DFT results

compound & space group & case & functional & volume [Å³/atom] & measured \\
\hline
YSc3O6 & Ia-3 & - & r2SCAN & 12.6 & - \\
Tl$_3$Y$_5$O$_{12}$ & R-3, no. 148 & - & HSE06 & 14.8 & - \\
Mn6C3Sb2 & P42/m & - & r2SCAN & 13.4 & - \\
Sc7Pd40Sn8Si & I4/mmm & - & r2SCAN & 17.0 & - \\
Zr$_2$Ta$_4$C$_5$ & C2/m, no. 12 & - & r2SCAN & 12.6 & - \\
Na$_7$Cu$_2$Ag$_2$TlAs$_4$ & Cm, no. 8 & - & r2SCAN+rVV10 & 21.7 & - \\
Cd$_5$Al$_4$S$_{11}$ & C2, no. 5 & - & r2SCAN+rVV10 & 23.0 & - \\
LiAlTe2 & I-42d & - & r2SCAN & 30.2 & - \\
Mg3Zn15Ge2F40 & P1 & - & HSE06 & 12.0 & - \\
Ti$_4$Ge$_3$N$_8$ & R-3m, no. 166 & - & r2SCAN & 10.5 & - \\
Fe$_3$Ir$_{13}$ & Amm2, no. 38 & - & r2SCAN & 13.9 & - \\
thallium fluoride & P4/nmm, no. 129 & - & r2SCAN+rVV10 & 20.3 & volume 21.91 Å³/atom (diffraction) \\
Ba$_2$Sr$_2$MgCdMo$_2$O$_{12}$ & R-3, no. 148 & - & r2SCAN+rVV10 & 13.3 & - \\
aluminum selenide & Cc, no. 9 & - & r2SCAN+rVV10 & 24.8 & volume 24.63 Å³/atom (diffraction) \\
Cu$_4$Hf$_3$O$_8$ & R-3m, no. 166 & - & r2SCAN & 13.9 & - \\
NiPd3AuCdAl3 & Amm2 & - & r2SCAN & 14.7 & - \\
Ga$_2$Al$_5$Te$_{10}$ & R3, no. 146 & - & r2SCAN+rVV10 & 31.9 & - \\
Mg$_2$RuH$_6$ & Fm-3m, no. 225 & - & r2SCAN+rVV10 & 7.9 & - \\
LaNdGa$_2$O$_6$ & P2$_1$/m, no. 11 & - & r2SCAN & 11.7 & - \\
Nb$_3$MoInB$_4$ & Immm, no. 71 & - & r2SCAN+rVV10 & 12.7 & - \\
Sb$_{16}$IF$_{47}$ & Cm, no. 8 & no spin & optB86b-vdW & 16.8 & - \\
Cu$_{23}$HgAs$_7$PoS$_{32}$ & Cm, no. 8 & - & r2SCANh & 18.6 & - \\
Ca$_2$Rh$_2$Hg & Immm, no. 71 & - & r2SCAN & 21.4 & - \\
HfFe$_2$Si$_2$ & I4/mmm, no. 139 & - & r2SCAN & 14.0 & - \\